When cubic ZnF$_2$ (Fm$\bar{3}$m, #225) is calculated with DFT-PBE, the computed lowest direct band-gap energy E$_{dir}$ is 4.218 eV. Measurements on ZnF2 (P42/mnm) find a band gap of 7.0 eV.

When InGaO2 (R3m) is calculated with PBE+D2 (remark: doubtful: it includes the strain energy of another functional's geometry), the formation energy is -1.2 eV per atom.

We ran rSCAN on monoclinic TiTaVSi$_6$ (P2, #3) and found that its computed band gap E$_g$ is 0.0 eV.

We ran PET-OMAD-S (machine-learned potential) on orthorhombic AlB$_3$N$_2$As$_2$ (Pmm2, #25) (remark: doubtful: it includes the strain energy of another functional's geometry) and found that its formation energy is 0.0 eV per atom.

We ran PET-OMat-S+D3(BJ) (machine-learned potential) on In3P2As (P3m1) (+1.5% biaxial strain in the (0001) plane) (remark: without LO-TO splitting) and found that its highest Γ-point phonon frequency is 315 cm^-1.

When cubic perovskite TlMnF$_3$ (on the lattice of KMnF3) is calculated with DFT-PBE, the average nearest-neighbor distance ⟨d$_{NN}$⟩ is 2.300 angstrom and the mean distance between the thallium site and the 12 closest atoms is 3.004 angstrom.

We ran DFT (r2SCAN) on Mg2SnGeO6 (R3) and found that its effective mass of electrons is 0.31 m0.

We ran HSEsol on a sheet of PtS2 and found that its computed lowest direct band-gap energy E$_{dir}$ is 2.755 eV.

We ran DFT-PBE on trigonal HfNbCN (P3m1, #156) and found that its density of states within about 0.2 eV of the Fermi energy is 0.175 states/eV per atom, its avg. Fermi velocity v$_F$ is 4.659 10⁵ m/s, its direction-averaged Drude plasma frequency is 3.179 eV, its basal-plane Drude plasma energy ħω_p is 2.639 eV, its bare c-axis plasma frequency ω$_p$,c is 4.048 eV and its ⟨ρλ⟩ (orientational average) is 27.98 10⁻¹⁶ Ω m².

We ran HSE06@PBE on high quartz (SiO$_2$) (+0.8% biaxial strain in the (0001) plane) and found that its computed lowest direct band-gap energy E$_{dir}$ is 7.662 eV. As measured, unstrained SiO2 (P42/mnm) has an optical gap of 8.75 eV (single crystal, 290 K, optical absorption threshold).

When orthorhombic PtGe$_2$ (Pnnm, #58) (+1% biaxial strain in the (100) plane, other dimensions held) is calculated with DFT-PBE, the density of states within about 0.2 eV of the Fermi energy is 0.381 states/eV per atom, the strain energy per atom is 2.584 meV atom⁻¹ and the mean in-plane stress σ$_∥$ (positive = tensile) is 2.284 GPa.

We ran PET-OMAD-S (machine-learned potential) on AlB2 (P6/mmm) (+0.75% biaxial strain in the (10-10) plane) (remark: without LO-TO splitting) and found that its highest Γ-point phonon frequency is 937 cm^-1. Experiment gives unstrained AlB2 (hexagonal AlB2-type, P6/mmm) a highest zone-centre phonon of 980 cm⁻¹ (Raman scattering).